alpha-GeTe (space group R3m), Pb substituting for Ge, 1 in 27
functional: HSE06 hybrid DFT
calculated largest energy gap near the Fermi level: 0.896 eV
calculated gap between the highest occupied and lowest unoccupied levels: 0.896 eV
lab value: undoped GeTe (distorted rock salt, R3m): band gap 0.6 eV

BiCs2F6 (space group #164), neutral fluorine interstitial, 27-atom cell, from the pure elements
functional: HSE06 hybrid DFT
remark: doubtful: it includes the strain energy of another functional's geometry
defect formation energy: -2.16 eV

RhLa (space group #11)
functional: r2SCAN meta-GGA
cell volume per atom: 23.6 Å^3/atom

AlGa3B4N8 (space group #8), neutral gallium-on-boron antisite defect (site 2 of 3), 32-atom cell, from the pure elements
functional: r2SCAN-L
remark: doubtful: it includes the strain energy of another functional's geometry
defect formation energy: 1.79 eV